Calculated properties

scheelite-type PbMoO4, (0 0 1) face, 9.0 Å thick film; PBEsol; electron affinity: 4.5 eV
theta-Al2O3, (1 0 0) face, 5.8 Å thick film; rev-vdW-DF2; electron affinity: 2.9 eV; vs experiment: Al2O3 (phase not stated): electron affinity 1.92 eV
AlGa2As3 (space group P3m1, trigonal), (11-20) face, 6.0 Å thick film; r2SCAN; electron affinity: 4.8 eV
PbZnO2 (space group P4mm, tetragonal), 2D sheet, 2 ML; rVV10 (remark: doubtful); electron affinity: 3.8 eV
SnGeS2 (space group Pmc21, orthorhombic), 2D sheet, 3 ML; LDA (remark: doubtful); electron affinity: 3.4 eV
ZrPt3Se8, 2D sheet; PBEsol; electron affinity: 4.9 eV
ZnInAlO4 (space group R3m, rhombohedral), (11-20) face, 6.6 Å thick film; PBE; electron affinity: 4.5 eV
MgZnF4, (100) surface slab, film thickness ca. 13 Å, Miller indices {110} in the underlying tetragonal lattice, Cl substitution at the outermost F positions; PBE; electron affinity: 5.4 eV
CdI2-type MgBr2 (space group P-3m1, trigonal), 2D sheet, 2 ML; PBE+D2; electron affinity: 2.6 eV
Sn2GeSeTe2 (space group P3m1), (11-20) surface, 4.3 Å film; PBEsol; electron affinity: 3.9 eV
HfTiO4 (space group P21, monoclinic), (1 0 0) face, 14.8 Å thick film; WC; electron affinity: 5.0 eV
hexagonal CdTe, (11-20) face, 4.6 Å thick film; LDA; electron affinity: 3.3 eV; vs experiment: CdTe (F-43m): electron affinity 4.28 eV
rutile TiO2 (space group P42/mnm), (001) surface, 5.8 Å film; PBEsol; electron affinity: 4.0 eV; vs experiment: TiO2 (rutile, P42/mnm): electron affinity 3.9 eV (approximate)
GeSb2Te4 (space group R3m, rhombohedral), 2D sheet, 1 monolayer; HSE06 (remark: doubtful); electron affinity: 4.8 eV
ScBiSb2Se3Te3 (space group Pm, monoclinic), 2D sheet, 1 monolayer; r2SCAN+rVV10 (remark: doubtful); electron affinity: 4.7 eV
orthorhombic V2O5 (space group Pmmn, orthorhombic), (0 1 0) face, 5.8 Å thick film; PBE; electron affinity: 5.0 eV; vs experiment: V2O5 (Pmmn): electron affinity 6.46 eV
Cr2I5Cl, 2D sheet; r2SCAN (remark: doubtful); electron affinity: 4.8 eV
NaTaO3 (space group Cmcm, orthorhombic), (1 0 0) face, 14.4 Å thick film; PBEsol; electron affinity: 3.5 eV
SnPtS4, 2D sheet; rev-vdW-DF2; electron affinity: 5.1 eV
orthorhombic TlI, 2D sheet, 1 monolayer; LDA; electron affinity: 2.8 eV; vs experiment: TlI (Cmcm): electron affinity 3 eV (p-type)
ferroelectric NaNO2, (0 1 0) face, 5.5 Å thick film; HSE06@PBE; electron affinity: 3.1 eV
SnO2, (001) surface slab, around 8 angstroms thick, outermost tin swapped out for germanium; HSE06; electron affinity: 6.7 eV
β-Ga2Se3 (space group Cc), (010) surface, 17.5 Å film; HSE06@PBE; electron affinity: 3.8 eV
GaAlN2, (11-20) surface slab, around 8 angstroms thick, outermost aluminum swapped out for scandium; LDA; electron affinity: 2.7 eV